Computed values

ScSi₂TaO₈ (I4̄m2, #119), +1.5% biaxial strain in the (110) plane; PBEsol; lattice constant a: 6.484 Å; c-axis lattice parameter: 6.005 Å; calculated density: 5.397 g cm⁻³; ⟨dNN⟩: 1.711 Å; shortest Si–neighbor distance in the first coordination shell: 1.639 Å; first-shell Si bond distance (max.): 1.639 Å
W3MoGeSi7 (Cm); r2SCAN; lattice constant a: 8.484 Å; b: 3.226 Å; c-axis lattice parameter: 12.47 Å; calculated density: 9.313 g cm⁻³; ⟨dNN⟩: 2.592 Å; β angle of the conventional unit cell: 106.7 deg
epsilon-TaN (P6̄2m, #189), +3% biaxial strain in the (0001) plane; PBEsol; lattice constant a: 5.339 Å; c-axis lattice parameter: 2.860 Å; calculated density: 13.76 g cm⁻³; ⟨dNN⟩: 2.115 Å; shortest N–neighbor distance in the first coordination shell: 2.080 Å; first-shell N bond distance (max.): 2.183 Å; vs experimental value: unstrained TaN (ε, hexagonal, P-62m): a = 5.191, c = 2.906 Å, density = 14.3 g/cm³
Bi2Sb2Se3Te3 (Cm); PBE+D3(BJ); lattice constant a: 20.04 Å; b: 4.200 Å; c-axis lattice parameter: 7.245 Å; calculated density: 7.014 g cm⁻³; ⟨dNN⟩: 2.902 Å; β angle of the conventional unit cell: 95.97 deg
EuMgGe (Pnma, #62); PBE+U; lattice constant a: 7.782 Å; b: 4.602 Å; c-axis lattice parameter: 8.504 Å
NiAs-type MoN (P63/mmc), -0.8% biaxial strain in the (11-20) plane; PBEsol; lattice constant a: 2.819 Å; c-axis lattice parameter: 5.601 Å; calculated density: 9.409 g cm⁻³; ⟨dNN⟩: 2.149 Å; shortest N–neighbor distance in the first coordination shell: 2.149 Å; first-shell N bond distance (max.): 2.152 Å; vs experimental value: unstrained MoN (hexagonal): density = 9.2 g/cm³ (298 K)
In₂GaAs₃ (I4̄m2, #119); PBEsol; lattice constant a: 4.204 Å; c-axis lattice parameter: 17.88 Å; calculated density: 5.507 g cm⁻³; ⟨dNN⟩: 2.555 Å; shortest Ga–neighbor distance in the first coordination shell: 2.493 Å; first-shell Ga bond distance (max.): 2.493 Å
Mn₂AlB₂ MAB phase (Cmmm, #65), -0.8% uniaxial strain along [100]; PBE; lattice constant a: 2.868 Å; b: 11.12 Å; c-axis lattice parameter: 2.835 Å; calculated density: 5.818 g cm⁻³; ⟨dNN⟩: 2.003 Å; shortest B–neighbor distance in the first coordination shell: 1.740 Å; vs experimental value: Mn2AlB2 (Cmmm): a = 2.921, b = 11.071, c = 2.897 Å (single crystal, 296 K, single-crystal X-ray diffraction, on the paper's own axes)
Pb₆S₃Se₂Te (P2/m, #10); PBEsol; lattice constant a: 7.430 Å; b: 4.293 Å; c-axis lattice parameter: 10.52 Å; calculated density: 8.043 g cm⁻³; ⟨dNN⟩: 3.012 Å; β angle of the conventional unit cell: 90.06 deg
ordered In₀.₅Al₀.₅N (Pmc2₁, #26), +2.4% biaxial strain in the (001) plane; PBE; lattice constant a: 3.401 Å; b: 5.956 Å; c-axis lattice parameter: 5.347 Å; calculated density: 5.207 g cm⁻³; ⟨dNN⟩: 1.991 Å; shortest Al–neighbor distance in the first coordination shell: 1.904 Å
Li₂TlVO₄ (P2/c, #13); PBE+U; lattice constant a: 5.227 Å; b: 6.640 Å; c-axis lattice parameter: 5.383 Å; β angle of the conventional unit cell: 107.8 deg
ordered Sc₀.₅In₀.₅N (R3m, #160); PBE; lattice constant a: 3.526 Å; c-axis lattice parameter: 17.09 Å; calculated density: 5.084 g cm⁻³; ⟨dNN⟩: 2.126 Å
sinoite (Si₂N₂O), +1.2% uniaxial strain along [100]; LDA; lattice constant a: 8.994 Å; b: 5.474 Å; c-axis lattice parameter: 4.837 Å; calculated density: 2.795 g cm⁻³; ⟨dNN⟩: 1.666 Å; shortest Si–neighbor distance in the first coordination shell: 1.631 Å; vs experimental value: Si2N2O (Cmc21): a = 8.843, b = 5.473, c = 4.835 Å (on the paper's own axes); unstrained Si2N2O (sinoite, Cmc21): density = 2.84 g/cm³ (calculated from X-ray cell)
Ga3Al2Sb5 (R3m), +3% uniaxial strain along [11-20]; PBE; lattice constant a: 4.406 Å; c-axis lattice parameter: 53.57 Å; calculated density: 4.734 g cm⁻³; ⟨dNN⟩: 2.695 Å; shortest Ga–neighbor distance in the first coordination shell: 2.690 Å; first-shell Ga bond distance (max.): 2.724 Å
Sr4CuCoN4 (C2/m); r2SCAN; lattice constant a: 13.11 Å; b: 3.833 Å; c-axis lattice parameter: 7.605 Å; calculated density: 4.814 g cm⁻³; ⟨dNN⟩: 2.086 Å; β angle of the conventional unit cell: 107.3 deg
TaW₂ (Fmmm, #69), -0.75% uniaxial strain along [010]; PBE; lattice constant a: 3.221 Å; b: 4.547 Å; c-axis lattice parameter: 13.67 Å; calculated density: 18.20 g cm⁻³; ⟨dNN⟩: 2.754 Å; shortest Ta–neighbor distance in the first coordination shell: 2.786 Å